[r²SCAN+rVV10] cubic Hf3N4 (I-43d): lattice constant a = 6.686 Å; vs lab value: a = 6.701 Å (powder X-ray diffraction)
[r²SCAN+D3] thenardite (Na₂SO₄) (Fddd) (remark: of the electrons alone, at long wavelengths): refractive index = 1.49, birefringence = 0.0147; vs lab value: refractive index 1.484 (orthorhombic), size of the birefringence 0.015 (thenardite, single crystal, at 589 nm)
[r²SCAN, corrected for spin-orbit coupling] MnP-type PtGe: formation energy = -0.44 eV per atom; vs lab value: formation enthalpy -90.79 kJ/mol, or -0.4705 eV/atom (direct synthesis calorimetry)
[r²SCAN] tetragonal Ni₂B (I4/mcm): cohesive energy = 5.45 eV per atom
[HSEsol] C15 Rh₂Lu: magnetic moment = 0.00 μB per atom
[PBE0] monazite-type CePO₄: bulk modulus = 115 GPa; vs lab value: bulk modulus 121 GPa (polycrystal)
[r²SCAN+D4] Co2TiGa (Fm-3m): volume = 12.2 Å³ per atom; vs lab value: volume 12.47 Å³/atom (diffraction)
[optB88-vdW] orthorhombic Ru₃Ba₄O₁₀ (Cmce): elastic constant C33 = 160 GPa, elastic constant C44 = 49.2 GPa, elastic constant C66 = 41.8 GPa